Computed values

cubic ScIrNiIn (F-43m) | HSE06 hybrid DFT | atomic volume: 16.0 Å³/atom
orthorhombic Ca2Rh3Ni2B4 (Fmmm) | r²SCAN+rVV10 | atomic volume: 12.7 Å³/atom
tetragonal K2BaSrSb2 (P-4m2) | SCAN+rVV10 | atomic volume: 44.1 Å³/atom
orthorhombic ScSbO4 (Cmmm), [010] axis strained uniaxially by -1.6% | SCAN | calculated band gap Eg: 2.16 eV
rhombohedral Al6GaN3As4 (R3m) | SevenNet-l3i5 (machine-learned potential) | Hill-averaged shear modulus GH: 28.83 GPa | polycrystalline Young's modulus (Hill): 77.42 GPa | stiffness matrix element C11: 115.1 GPa | stiffness matrix element C12: 59.55 GPa | stiffness matrix element C13: 57.74 GPa | stiffness matrix element C33: 167.8 GPa
trigonal TiSn3SSe7 (P3m1) | rVV10 | lowest optical-branch frequency at the BZ center (negative for an imaginary mode): 10.77 cm⁻¹
tetragonal ScGa2AlN4 (P-4m2) | DFT (PBEsol) | bulk modulus K: 178 GPa
tetragonal Sr2RhAg (P4/mmm) | DFT-LDA | average Fermi velocity: 5.160 10⁵ m/s
tetragonal Mg5STe4 (I-4) | HSE06 hybrid DFT | calculated min. direct gap: 3.253 eV | hole effective mass (harmonic mean over directions): 0.599 m_e | Hill-averaged shear modulus GH: 14.78 GPa | polycrystalline Young's modulus (Hill): 39.54 GPa | stiffness matrix element C11: 56.96 GPa | stiffness matrix element C12: 30.40 GPa
orthorhombic La4Se3O4 (Amm2), biaxially strained by -2.4% in the (010) plane, cell otherwise fixed | r2SCAN meta-GGA | strain energy per atom: 14.40 meV/atom | avg. in-plane stress (+ = tension): -4.791 GPa
orthorhombic CsRbPdH4 (Pmmm) | WC | formation energy per atom: -0.29 eV/atom
PtCoO2 delafossite, -1.5% biaxial strain parallel to (10-10) | r2SCAN meta-GGA | a-axis length: 2.838 Å | cell parameter along the c axis: 17.52 Å | density: 11.82 g/cm^3 | average nearest-neighbor distance: 1.902 Å | shortest bond length from Co to its first coordination sphere: 1.879 Å | longest Co bond length in the first coordination shell: 1.891 Å; vs measured: unstrained PtCoO2 (delafossite, R-3m): a = 2.82, c = 17.8 Å
tetragonal AgAuCdSiS4 (I-4) | r2SCAN meta-GGA | lowest optical-branch frequency at the BZ center (negative for an imaginary mode): -36.65 cm⁻¹
tetragonal FeCo2Mg4 (I4/mmm), with the lattice vectors of FeCo2Al4 | DFT (PBEsol) | lowest optical-branch frequency at the BZ center (negative for an imaginary mode): -85.20 cm⁻¹
monoclinic SrZn2Cl4F2 (C2/m) | SevenNet-0+D3(BJ) (machine-learned potential) | highest Γ-point phonon frequency of the simulation cell: 389.9 cm⁻¹
trigonal MgAgCl3 (P-31m), +1.2% biaxial strain parallel to (11-20) | DFT-LDA | strain energy per atom: 1.105 meV/atom | avg. in-plane stress (+ = tension): 0.713 GPa
cubic Na4Ba3SrAs4 (P-43m) | CAM-B3LYP | formation energy referenced to the F-43m phases of NaSrAs and NaBaAs: 5.428 meV/atom
tetragonal BaCd2AgSi (I4mm) | DFT (PBEsol) | product of resistivity and electron mean free path in the ab plane: 18.51 10⁻¹⁶ Ω m² | ρλ along the c-axis: 15.54 10⁻¹⁶ Ω m² | Voigt-Reuss-Hill Poisson ratio ν_VRH: 0.287 | polycrystalline longitudinal sound velocity: 3.770 km/s | polycrystalline shear wave velocity: 2.062 km/s | Debye temperature ΘD from the average sound velocity: 237.9 K
BaSrZrNbO6 (F-43m) | OFR2 | electronic density of states near the Fermi level (within about 0.2 eV): 0.216 states/eV per atom
tetragonal B2NP (I-42d) | EV93 (remark: doubtful) | electron band mass: 0.37 m_e
tetragonal InGaAl2N4 (P-42m), +1.6% biaxial strain parallel to (110) | GLLB-SC | calculated min. direct gap: 2.975 eV
orthorhombic Sr6SiGeO2 (Imm2), at 1.5 gigapascals | r2SCAN meta-GGA (remark: without LO-TO splitting) | top zone-centre optical mode: 367 cm⁻¹
monoclinic CdPb3SSeTe2 (Cm) | PET-MAD-S 1.6 (machine-learned potential) | formation energy per atom: -0.57 eV/atom
monoclinic Cd3In3P3Se2S (Cm), at 0.5 gigapascals | DFT (PBEsol) | lowest optical-branch frequency at the BZ center (negative for an imaginary mode): 42.04 cm⁻¹
RbTaF6 (Fm-3m), +2% uniaxial strain along [001] | DFT (PBEsol) | strain energy per atom: 0.919 meV/atom | stress along the uniaxial loading direction (positive for tension): 0.521 GPa
orthorhombic ScGe (Cmcm), under +3% shear between [001] and [100] | PET-OMAD-S (machine-learned potential) (remark: without LO-TO splitting) | top zone-centre optical mode: 280 cm⁻¹
rhombohedral Sr3La4O9 (R32), with the lattice vectors of Ba3La4O9 | HSE06 hybrid DFT | calculated band gap Eg: 4.43 eV
wurtzite CdSe (P63mc), -2% biaxial strain in the (10-10) plane | r2SCAN meta-GGA | lowest optical-branch frequency at the BZ center (negative for an imaginary mode): 31.12 cm⁻¹
rhombohedral InGeTe2 (R-3m), -1.5% biaxial strain parallel to (0001) | BEEF-vdW (remark: without LO-TO splitting) | top zone-centre optical mode: 136 cm⁻¹
hexagonal WSi2 (P6222) | DFT-LDA | lowest optical-branch frequency at the BZ center (negative for an imaginary mode): 157.5 cm⁻¹
orthorhombic Hf3Pd3Cu2AuIn3 (Imm2) | HSE06 hybrid DFT | atomic volume: 17.5 Å³/atom
rhombohedral AlSe (R3m) | TPSSh | calculated band gap Eg: 1.82 eV